DFT results

formula & space group & case & functional & remark & result & experimental value \\
\hline
ScBN$_{2}$ & Amm2 & - & PBEsol & - & electronic DOS in a window of about ±0.4 eV centered on the Fermi energy 0.044 states/eV per atom & - \\
TaAlN$_{2}$ & P$\bar{3}$m1 & - & LAK & - & electronic DOS in a window of about ±0.2 eV centered on the Fermi energy 0.201 states/eV per atom; mean magnitude of the group velocity on the Fermi surface 5.440 10⁵ m/s & - \\
Sn$_{2}$TiNbO$_{6}$ & P4/mmm & - & SevenNet-0 (machine-learned potential) & - & V/N 13.1 Å3/atom & - \\
InBNP & P3m1 & at a pressure of 5 GPa & HSE06 & - & calculated direct gap E$_{g}$,dir 0.730 eV & - \\
Ti2SiGe & P2/m & - & PET-OMAD-S (machine-learned potential) & - & compression modulus 126 GPa & - \\
InAl5N6 & P3m1 & +3.6% shear strain between [1-100] and [11-20] & PET-MAD-S 1.6 (machine-learned potential) & - & elastic strain energy 5.058 meV atom⁻¹; σ$_{shear}$ 4.012 GPa & - \\
ordered CsI$_{0.5}$Br$_{0.5}$ & Fm$\bar{3}$m & biaxial ε$_{∥}$ = -0.8%, (001) plane & PBEsol0 & - & calculated direct gap E$_{g}$,dir 5.882 eV & - \\
NbWSe3Te & P3m1 & +1% biaxial strain in the (0001) plane & rev-vdW-DF2 & - & ε$_{zz}$ (z normal to the (0001) plane) -0.485 % & - \\
ordered CdS$_{0.2}$Te$_{0.8}$ & R3m & uniaxially strained by -1.6% along [11$\bar{2}$0] & PBEsol & - & V/N 32.0 Å3/atom & - \\
Ga$_{4}$SiO$_{8}$ & C2/m & at a pressure of 1.5 GPa & PBEsol & - & V/N 10.5 Å3/atom & - \\
GdNi$_{9}$In$_{2}$ & P4/mbm & - & PBE+U & - & maximum local spin moment 6.920 Bohr magnetons & - \\
HfTa2C3 & P-3m1 & - & PBE & - & enthalpy of formation -0.79 eV per atom & - \\
rock-salt YN & Fm$\bar{3}$m & biaxial ε$_{∥}$ = -1.6%, (001) plane & SCAN & - & elastic strain energy 8.314 meV atom⁻¹; average in-plane stress (σ$_{xx}$ + σ$_{yy}$)/2 (tensile > 0) -6.808 GPa & - \\
Ga4TeSe3 & P3m1 & - & r²SCAN+rVV10 & - & lowest ω$_{opt}$(Γ) (< 0 if imaginary) 14.62 cm-1 & - \\
MnZnO$_{3}$ & R32 & - & r2SCAN & - & calculated direct gap E$_{g}$,dir 1.844 eV & - \\
ordered Mg$_{0.5}$Zn$_{0.5}$O & P3m1 & - & LDA & doubtful: it includes the strain energy of another functional's geometry & enthalpy of formation -2.18 eV per atom & - \\
BaTaO$_{3}$ & Pm$\bar{3}$m & - & PBEsol & - & V/N 13.6 Å3/atom & - \\
Ba$_{2}$Pd$_{7}$Hg$_{3}$O$_{14}$ & C2/m & uniaxially strained by +2.4% along [001] & r²SCAN+D3(BJ) & - & electronic DOS in a window of about ±0.4 eV centered on the Fermi energy 0.160 states/eV per atom & - \\
ordered Si$_{0.5}$Ge$_{0.5}$ & Pmma & -3% biaxial strain in (100), no Poisson relaxation & PET-OMAD-S (machine-learned potential) & - & lowest ω$_{opt}$(Γ) (< 0 if imaginary) 77.04 cm-1 & - \\
Mg$_{3}$FeSi$_{2}$O$_{8}$ & Pmc2$_{1}$ & uniaxially strained by +2.25% along [010] & SevenNet-0 (machine-learned potential) & - & V/N 11.0 Å3/atom & - \\
Mo$_{2}$Ru$_{3}$Ag$_{3}$ & Amm2 & - & MACE-MPA-0 (machine-learned potential) & - & isotropic shear modulus μ (Hill approximation) 47.47 GPa; Young's modulus E in the Hill approximation 129.1 GPa; isotropic Poisson ratio (VRH) 0.359; longitudinal sound velocity v$_{l}$ (polycrystalline) 4.466 km/s; isotropic aggregate V$_{S}$ 2.093 km/s; Θ$_{D}$ (elastic) 280.2 K & - \\
CdC$_{2}$Se$_{2}$ & Pc & - & PBEsol & - & enthalpy of formation 0.86 eV per atom & - \\
Sc$_{2}$Ge$_{2}$Se$_{5}$ & P$\bar{3}$m1 & - & LDA & - & enthalpy of formation -1.01 eV per atom & - \\
rock-salt LaS & - & - & LDA & - & elastic tensor component C$_{44}$ 18.96 GPa; isotropic Poisson ratio (VRH) 0.316; longitudinal sound velocity v$_{l}$ (polycrystalline) 5.080 km/s; isotropic aggregate V$_{S}$ 2.634 km/s; Θ$_{D}$ (elastic) 303.3 K & Debye temperature 276 K (calorimetric, low-temperature specific heat) \\